Calculated properties

When the NiV2Cl6 (001) surface [C2/m] is calculated with r2SCAN+U, the specific surface energy is 0.02 J m⁻².
We ran G0W0 with the Bethe-Salpeter equation (from r2SCAN) on Ba(BF4)F [P21] and found that its calculated optical bandgap at the G0W0/BSE level is 10.38 eV, its lowest direct exciton energy (G0W0+BSE) is 10.38 eV and its calculated exciton binding energy included in the optical gap is 1.84 eV.
We ran r2SCAN meta-GGA on Mn2PtAl [P4/mmm] and found that its calculated E_gap is 0.00 eV.
When BaCu4O5 [C2/m] is calculated with r2SCAN meta-GGA, the largest site-resolved magnetic moment is 0.55 μB, the saturation magnetisation μ_0M_s is 0.00 T and the ferromagnetic stabilization energy relative to the lowest competing magnetic order is -92 meV per magnetic atom.
When GeSe2 [Pmc21] (spin polarization neglected) is calculated with r2SCAN+rVV10, the volume per atom is 26.5 A^3/atom.
We ran r2SCAN+rVV10 on ZnIn2SnO6 [Ibca] and found that its calculated E_gap is 1.51 eV.
When MgNiFeSnSe4 [P63mc] is calculated with r2SCAN+rVV10, the E_f is -0.56 eV/atom.
We ran r2SCAN+rVV10 on Zr2Te5 [P63/mmc] and found that its E_f is -0.72 eV/atom.
When NbV2C [Cmcm] is calculated with r2SCAN meta-GGA, the volume per atom is 11.8 A^3/atom.
We ran r2SCAN meta-GGA on SrAu4S3 [R-3c] and found that its magnetic moment per atom is 0.00 μ_B/atom.
We ran r2SCAN+rVV10 on NiHfSe4 [P2] and found that its largest site-resolved magnetic moment is 1.27 μB and its saturation magnetisation μ_0M_s is 0.00 T.
We ran r2SCAN+rVV10 on YCuTe2 [R-3m] and found that its ρ is 6.44 g/cm3, its signed distance to the hull of all other phases (positive above) is 199 meV atom⁻¹ and its cohesive energy (E_coh) is 4.25 eV/atom.
We ran r2SCAN meta-GGA on La5PtGa3P [Imm2] and found that its shear modulus G is 22 GPa and its elastic modulus (E) is 59 GPa.
When CrTiF8 [I4/mcm] is calculated with r2SCAN+U+rVV10, the ρ is 2.79 g/cm3 and the signed distance to the hull of all other phases (positive above) is 111 meV atom⁻¹.
When Co2Pd [P-3m1] is calculated with r2SCAN meta-GGA, the shear modulus G is 87 GPa and the elastic modulus (E) is 228 GPa.
When Ca2La4Ni3N6 [I4/mmm] is calculated with r2SCAN meta-GGA, the incompressibility is 115 GPa.
We ran r2SCAN meta-GGA on CrN [F-43m] and found that its largest site-resolved magnetic moment is 1.80 μB, its saturation magnetisation μ_0M_s is 1.17 T, its absolute spin polarisation at the Fermi level is 3 % and its ferromagnetic stabilization energy relative to the lowest competing magnetic order is 50 meV per magnetic atom. When CrN (orthorhombic antiferromagnetic, Pnma) is measured, the ordered moment is 2.36 μB (for Cr, neutron diffraction).
We ran r2SCAN meta-GGA on CaMnSiO5 [C2/c] and found that its ρ is 3.90 g/cm3 and its cohesive energy (E_coh) is 5.83 eV/atom.
When the ZnGaAlAs2Se (11-20) surface [P3m1] is calculated with r2SCAN meta-GGA, the ionization potential is 5.58 eV.
We ran r2SCAN+rVV10 on GaGe2As [I-42d] and found that its volume per atom is 22.9 A^3/atom.
When Ra5Pb2Te4 [R-3m] is calculated with r2SCAN meta-GGA, the volume per atom is 45.8 A^3/atom.
We ran r2SCAN meta-GGA on GaHf2O4 [Imm2] and found that its volume per atom is 12.1 A^3/atom.
When La3Ni2IrO9 [C2/c] is calculated with r2SCAN+U (remark: not an altermagnet, but too close in energy to one to be ranked), the degree of spin polarisation of a current flowing in the best direction is 0.00 %, the largest altermagnetic splitting between spin-up and spin-down bands is 0.00 eV and the avg. altermagnetic splitting ΔE_avg is 0.000 eV.
We ran r2SCAN+rVV10 on TeSO [P-1] and found that its ρ is 4.30 g/cm3, its signed distance to the hull of all other phases (positive above) is 97 meV atom⁻¹ and its cohesive energy (E_coh) is 3.32 eV/atom.